Formula & Space group & Case & Method & Remark & Result & experiment \\
\hline
Ru3RhCo2Al6 & Cmmm & - & PET-OMat-S (machine-learned potential) & - & bulk modulus B$_{0}$ 188 GPa & - \\
wurtzite InP & #186 & under biaxial strain of -2% in the (0001) plane & PBE+D3(BJ) & - & cell volume per atom 25.3 A^3/atom & unstrained InP (F-43m): volume = 25.27 Å³/atom (diffraction) \\
trigonal Ge$_{2}$Ga$_{2}$S$_{5}$ & #164 & - & DFT (LDA) & - & cell volume per atom 18.2 A^3/atom & - \\
tetragonal FeCo$_{3}$ & #123 & under biaxial strain of +2% in the (001) plane, other dimensions fixed & rev-vdW-DF2 & - & near-Fermi-level density of states (DOS, window half-width ≈ 0.2 eV) 1.110 states/eV per atom; avg. Fermi velocity v$_{F}$ 3.132 10⁵ m/s; spin polarisation near the Fermi level -64.83 %; maximum spin magnetic moment on a single atom 2.485 μ_B & - \\
HfZrN2 & P-3m1 & +1.5% uniaxial strain along [11-20] & DFT-PBEsol & - & near-Fermi-level density of states (DOS, window half-width ≈ 0.2 eV) 0.272 states/eV per atom & - \\
orthorhombic Ta$_{2}$W & #69 & uniaxial [100] strain of -0.75% & DFT-PBEsol & - & near-Fermi-level density of states (DOS, window half-width ≈ 0.2 eV) 0.908 states/eV per atom; avg. Fermi velocity v$_{F}$ 5.688 10⁵ m/s; strain energy per atom 0.732 meV per atom; uniaxial tensile stress (negative in compression) -1.553 GPa & - \\
LiIn & Pm-3m & - & DFT-PBEsol & - & longitudinal wave velocity of the polycrystalline aggregate 3.521 km s⁻¹; v$_{t}$ (polycrystal) 2.076 km s⁻¹; θ$_{D}$ from the mean sound velocity 257.6 K & - \\
rutile-type ZrO$_{2}$ & - & under biaxial strain of -2.25% in the (001) plane & DFT-PBEsol & - & cell volume per atom 12.4 A^3/atom & unstrained ZrO2 (P21/c): volume = 11.73 Å³/atom (298 K, diffraction) \\
monoclinic MoTa$_{2}$VO$_{8}$ & #8 & under biaxial strain of +1% in the (001) plane, other dimensions fixed & PET-OMat-S (machine-learned potential) & - & strain energy per atom 3.096 meV per atom; ⟨σ$_{∥}$⟩ (tension positive) 3.482 GPa & - \\
BiSbSe$_{2}$Te & - & 2D form, uniaxial strain of +4% parallel to the shortest primitive vector & RPBE & - & EA 4.55 eV & - \\
monoclinic TaVO$_{5}$ & #6 & at 4.5 GPa & DFT-PBE & - & a 3.775 Å; lattice parameter b 3.615 Å; cell parameter along the c axis 6.290 Å; calculated density 6.078 g/cm3; average distance from each atom to its closest neighbor 1.824 Å; shortest center-to-vertex distance in the Ta coordination polyhedron 1.908 Å & - \\
monoclinic Lu$_{2}$GaAlO$_{6}$ & #8 & - & DFT-PBEsol & - & cell volume per atom 11.5 A^3/atom & - \\
cubic MoO$_{2}$ & #225 & - & DFT (LDA) & - & maximum spin magnetic moment on a single atom 1.656 μ_B & - \\
cubic GaBi & #221 & - & DFT-r2SCAN & doubtful: it includes the strain energy of another functional's geometry & heat of formation 0.25 eV/atom & - \\
orthorhombic In$_{2}$AlN$_{3}$ & #71 & - & DFT-r2SCAN & - & bulk modulus B$_{0}$ 206 GPa & - \\
BaPd2Bi2 & P4/mmm & - & DFT (LDA) & doubtful: it includes the strain energy of another functional's geometry & heat of formation -0.50 eV/atom & - \\